crystal; symmetry; system; functional; remark; result; lab value
tetragonal MgTi2Pt2CuZn2; P-4m2; -; DFT-HSE06; -; D(E) averaged from about 0.4 eV below to about 0.4 eV above EF 0.422 states/eV per atom; -
tetragonal Mg7Sn; I4/mmm; Bi atom occupying a Sn lattice site, 1 in 9; optB88-vdW; doubtful: it includes the strain energy of another functional's geometry; substitutional energy 0.1 eV; -
orthorhombic TiNb3B4; Pmm2; -; r²SCAN+SOC; -; D(E) averaged from about 0.4 eV below to about 0.4 eV above EF 0.272 states/eV per atom; -
Zr2V3Ir; P63/mmc; -; DFT-r2SCAN; -; D(E) averaged from about 0.4 eV below to about 0.4 eV above EF 0.946 states/eV per atom; -
tetragonal Nb5Ir4Pd; P4/mmm; (101) face, 11.2 Å film; DFT-PBEsol; -; D(E) averaged from about 0.2 eV below to about 0.2 eV above EF 0.851 states/eV per atom; -
monoclinic CuNbO3; P2_1/c; -; SevenNet-0 (machine-learned potential); -; average volume per atom 12 Å^3/atom; CuNbO3 (C2/m): volume 13.54 Å³/atom (diffraction)
tetragonal In2Ga2AlSb5; I-4m2; Si atom occupying a Ga lattice site, 1 in 6; PET-OMAD-S+D3(BJ) (machine-learned potential); -; substitutional energy 0.7 eV; -
tetragonal Th2NSbO; I-4m2; -; DFT-HSE06; -; "computed smallest valence-to-conduction band gap at the same k-point 1.028 eV; hole effective mass (harmonic mean over directions) 0.287 m0"; -